{"compound": "Al6SSe5", "space_group": "P3m1", "system": "pressure: 0.5 GPa", "method": "r2SCAN+D3(BJ)", "average volume per atom [Å3/atom]": 24}
{"compound": "C16 Al2Cu", "experiment": "volume = 14.96 Å³/atom (diffraction)", "method": "EAM (force field)", "average volume per atom [Å3/atom]": 15}
{"compound": "Ba4Zn6TlGaSn8", "space_group": "I-42m", "method": "HSE03", "average volume per atom [Å3/atom]": 27}
{"compound": "B2O6SrTl", "space_group": "R-3", "method": "r²SCAN", "average volume per atom [Å3/atom]": 13}